First-principles data

Crystal	Symmetry	Functional	Mean atomic volume [A^3/atom]	measured
Fe2P-type Pt₂Ge	-	PBE	16.0	-
ordered Sc₀.₅Al₀.₅N	P6̄m2, no. 187	PET-MAD-S 1.6 (machine-learned potential)	11.7	-
ordered In₀.₅Ga₁.₅O₃	R3, no. 146	r2SCAN	10.3	-
ordered CrAs₀.₅Sb₀.₅	Pmn2₁, no. 31	PET-OMat-S (machine-learned potential)	18.4	-
CaPdAuSi₂	F222, no. 22	PBE	18.4	-
Na₂H₆SeSO₁₀	P1, no. 1	PBEsol	11.2	-
SrZrO₃	Pnma, no. 62	MACE-MPA-0 (machine-learned potential)	14.4	volume 13.79 Å³/atom (diffraction)
Cd₄Te₂SeS	P4̄2m, no. 111	PBEsol	29.9	-